DFT results

trigonal MoSi2C3 [P3m1, trigonal], N_C (site 1 of 6), 1/24 substitution; DFT-PBE; a-axis length: 3.101 angstrom; c-axis length: 16.22 angstrom; average distance from the impurity site to the 4 nearest atoms: 1.989 angstrom; relative change in volume per atom: -0.355 %
cubic BaSrHfTiO6 [F-43m, cubic]; hybrid DFT (HSE06); calculated largest energy gap near the Fermi level: 4.037 eV; calculated E_LUMO − E_HOMO: 4.037 eV
monoclinic SrLaI4 [C2/c, monoclinic]; DFT-PBE; minimum interatomic distance: 3.329 angstrom
orthorhombic Ba4SrCdO6 [Pmmm, orthorhombic]; PBE+D3; enthalpy of formation: -2.57 eV/atom
B20 chromium monosilicide (001) surface, 9.1 Å slab; DFT-PBEsol (remark: doubtful); average nearest-neighbor distance: 2.307 angstrom; film thickness (nucleus to nucleus): 7.697 angstrom; minimum interatomic distance: 2.220 angstrom
MnPdGe [P-62m]; WC; net spin moment: 1.11 μB per atom; vs experimental value: net moment 1.17 μB/atom (at 6 K)
wurtzite AlAs [P63mc], (10-10) surface, 3.5 Å film; PBE+D3(BJ)+SOC; ionization energy: 5.66 eV; vs experimental value: AlAs (F-43m): ionisation energy 6 eV
hexagonal close-packed strontium; PBE+D3(BJ); electronic density of states near the Fermi level (within about 0.4 eV): 1.416 states/eV per atom
cubic Li4Br3Cl [Pm-3m, cubic]; DFT-PBEsol; ω_max(Γ) of the simulation cell: 240.2 cm^-1; mixing enthalpy with respect to Fm-3m LiBr and Fm-3m LiCl: 10.91 meV per atom
15R-silicon carbide [R3m, rhombohedral], neutral V_C (site 1 of 5), C-rich environment, 40 atoms per supercell; DFT-PBEsol; ΔEf: 3.94 eV
Y2AlSnGe2 [C2/m], (100) surface, 20.8 Å film; DFT-PBE; work function Φ: 2.99 eV
rhombohedral TiVO3 [R3c, rhombohedral]; DFT (LDA); maximum local spin moment: 1.208 μB
Fe3CoNi2 [C2/m], (010) surface, 5.4 Å film; DFT (r2SCAN); work function Φ: 4.58 eV
B3 zinc oxide (110) surface, 8.0 Å slab; SevenNet-l3i5 (machine-learned potential); specific surface energy: 0.89 J/m^2
monoclinic HgMg4ZnS4Se2 [Cm, monoclinic], Bi_S (site 1 of 4), 1/8 substitution; DFT (r2SCAN); substitution energy: 3.72 eV
Ge2BiSb3Te8 [Pm]; rev-vdW-DF2; a-axis length: 7.448 angstrom; unit-cell parameter b: 4.301 angstrom; c-axis length: 14.01 angstrom; volumetric mass density: 6.539 g/cc; average nearest-neighbor distance: 2.996 angstrom; conventional unit-cell parameter β: 100.1 °
orthorhombic MoRuAl4 (100) surface [Cmmm, orthorhombic], 4.5 Å slab; r2SCAN+rVV10; electronic density of states near the Fermi level (within about 0.2 eV): 0.806 states/eV per atom
alpha-quartz germanium dioxide; GW (G₀W₀@PBE); calculated energy gap: 5.69 eV; vs experimental value: band gap 6.6 eV (hexagonal, quartz type)
monoclinic Cu3TeS3Cl [Cm, monoclinic], at a (11-20) biaxial strain of +0.5%; DFT-PBE; a-axis length: 8.150 angstrom; unit-cell parameter b: 7.412 angstrom; c-axis length: 5.531 angstrom
Hf2TiS3Se3 [Cm]; r2SCAN+D3(BJ); volume: 22.7 Å³/atom
HfSiO4 [F-43m]; DFT (LDA) (remark: doubtful: it includes the strain energy of another functional's geometry); enthalpy of formation: -3.23 eV/atom; vs experimental value: HfSiO4 (I41/amd): formation enthalpy -2050 kJ/mol (powder, 298 K, drop solution calorimetry)
NiCu3 [R-3m], (11-20) surface, 7.4 Å film; DFT-PBE; electronic density of states near the Fermi level (within about 0.2 eV): 0.653 states/eV per atom
monoclinic LiSrB3S6 [Cc, monoclinic]; DFT (r2SCAN) (remark: doubtful: it includes the strain energy of another functional's geometry); enthalpy of formation: -1.06 eV/atom
alpha-gallium oxide (0001) surface, 9.0 Å slab; AM05 (remark: doubtful: it includes the strain energy of another functional's geometry); specific surface energy: 1.12 J/m^2